First-principles data

With PET-MAD-S 1.6 (machine-learned potential), we obtain for Hf4Si2GeZn (space group P-6m2) an atomic volume of 20 Å³/atom.

Calculations on monoclinic AlMn3Te6 (space group Pm) (at a pressure of 1.5 GPa) with PBEsol yield an atomic volume of 25 Å³/atom.

With r2SCAN, we obtain for trigonal MnLiTl2H6 (space group P-3m1) (at a pressure of 4 GPa) an atomic volume of 11 Å³/atom.

Calculations on cubic AuNaKRbF6 (space group F-43m) with SOGGA yield an atomic volume of 16 Å³/atom.

Calculations on tetragonal LiAg2SbTe4 (space group I-42m) with r2SCAN yield an atomic volume of 33 Å³/atom.

Calculations on PbGeBr4 (space group C2) with r²SCAN+rVV10 yield an atomic volume of 33 Å³/atom.

Calculations on trigonal Cd3SnSTe3 (space group P3m1) with mBEEF yield an atomic volume of 34 Å³/atom.

In experiments on CrLaO3 (Pnma), the volume is 11.68 Å³/atom (11 K, diffraction). With r2SCAN, we obtain for orthorhombic CrLaO3 (space group Pnma) (remark: not the ground state) an atomic volume of 12 Å³/atom.

Calculations on tetragonal ZrLuN2 (space group P4/mmm) with AM05 yield an atomic volume of 12 Å³/atom.

With PET-MAD-S 1.6 (machine-learned potential), we obtain for TaW7 (space group C2/m) an atomic volume of 16 Å³/atom.

With r2SCAN, we obtain for trigonal InAl5P2As4 (space group P3m1) (+1% axial strain in the [1-100] direction) an atomic volume of 23 Å³/atom.

Experiment gives C4H12I4N2 (P-1) at ambient pressure a volume of 14.74 Å³/atom (295 K, diffraction). With PBEsol, we obtain for C4H12I4N2 (space group P-1) (at 3 GPa) an atomic volume of 12 Å³/atom.

With PBEsol, we obtain for tetragonal NiMo2 (space group I4/mcm) (biaxially strained by -0.8% in the (001) plane) an atomic volume of 14 Å³/atom.

Calculations on monoclinic MoTiY2CSi2 (space group Cm) with PBEsol yield an atomic volume of 17 Å³/atom.

Experimentally, InAgO2 (R-3m) has a volume of 14.63 Å³/atom (diffraction). Calculations on delafossite InAgO2 (space group R-3m) with PBEsol yield an atomic volume of 15 Å³/atom.

Calculations on orthorhombic MoP2 (space group Cmc21) (biaxially strained by -0.8% in the (001) plane) with r2SCAN yield an atomic volume of 15 Å³/atom.

Measurements on EuMg5 (P63/mmc) find a volume of 28.07 Å³/atom (diffraction). With r2SCAN, we obtain for EuMg5 (space group F-43m) an atomic volume of 26 Å³/atom.

With PET-MAD-S 1.6 (machine-learned potential), we obtain for rhombohedral AlGa7N2Sb6 (space group R3m) an atomic volume of 24 Å³/atom.

Calculations on B2PAs (space group R3m) (-2.4% biaxial strain in the (10-10) plane) with PBEsol yield an atomic volume of 12 Å³/atom.

With CHGNet 0.3.0+D3(BJ) (machine-learned potential), we obtain for rhombohedral GaInSSe (space group R3m) (biaxially strained by +0.8% in the (0001) plane) an atomic volume of 25 Å³/atom.

As measured, C6H10Cl4N4Pt (P-1) at ambient pressure has a volume of 12.15 Å³/atom (293 K, diffraction). Calculations on triclinic C6H10Cl4N4Pt (space group P-1) (at a pressure of 0.5 GPa) with r²SCAN+D3(BJ) yield an atomic volume of 12 Å³/atom.

With PBEsol, we obtain for half-Heusler BiNiEr an atomic volume of 22 Å³/atom.

With r2SCAN, we obtain for tetragonal MoAg4Te4 (space group I-42m) an atomic volume of 30 Å³/atom.

Calculations on orthorhombic Ga6AsP5 (space group C222) (+0.8% axial strain in the [010] direction) with PET-OMat-S (machine-learned potential) yield an atomic volume of 21 Å³/atom.